revTPSS gives TiNbPt4Al2 in P4/mmm (remark: doubtful: it includes the strain energy of another functional's geometry) a heat of formation of -0.8 eV atom⁻¹.
PBE+U gives orthorhombic Gd3MnB5Si2 in Cmcm, orthorhombic a mean atomic volume of 14 Å³/atom.
LDA gives cubic Mo2Co in Fm-3m, cubic (2.5 GPa) (remark: not the ground state) an electronic DOS in a window of about ±0.2 eV centered on the Fermi energy of 1.356 states/eV per atom and a mean carrier speed at the Fermi energy of 3.266 10⁵ m/s.
GGA-PBEsol gives tetragonal LaBiRu2O6 in P4/mmm, tetragonal a theoretical density of 8.846 g/cm^3, a mean nearest-neighbor separation of 2.119 Å, a cell length a of 3.918 Å, a c-axis lattice parameter of 7.898 Å and a mean Ru-site bond distance (CN = 6) of 1.967 Å.
LDA predicts that orthorhombic cesium lead triiodide in Pnma, orthorhombic has a computed band gap E_g of 2.3 eV.
GGA-PBEsol gives cubic Laves phase LaAl2 in Fd-3m (at 1.5 GPa) a frequency of the lowest Γ-point optical mode (negative values denote imaginary frequencies) of 108.7 cm⁻¹.
GGA-PBEsol gives rhombohedral silver tantalate in R-3c, rhombohedral (+0.75% [0001] uniaxial strain) an electron effective mass m* of 0.45 m_e.
r²SCAN predicts that tetragonal LaPb2NbO6 in P4/mmm, tetragonal has a mean nearest-neighbor separation of 2.251 Å, a cell length a of 4.345 Å, a c-axis lattice parameter of 8.590 Å and a mean La-site bond distance (CN = 6) of 2.251 Å.
Measurements on unstrained TaB2 (P6/mmm) find a volume of 8.90 Å³/atom (diffraction). GGA-PBE gives hexagonal tantalum diboride (+1.5% (0001) biaxial strain) a mean atomic volume of 9 Å³/atom.
GGA-PBE gives a sheet of Ge2TeSe (+2% uniaxial strain along a shortest lattice vector, other dimensions held) a computed lowest direct bandgap of 0.977 eV.
Experiment gives unstrained SiO2 (amorphous, fused silica) a band gap of 9.0 eV (298 K). rSCAN predicts that orthorhombic silica in Pccn, orthorhombic (+3% (100) biaxial strain) has a computed band gap E_g of 6.1 eV.
r²SCAN gives an ultrathin sheet of HfZrSe4 an E_vac − E_CBM of 5.1 eV.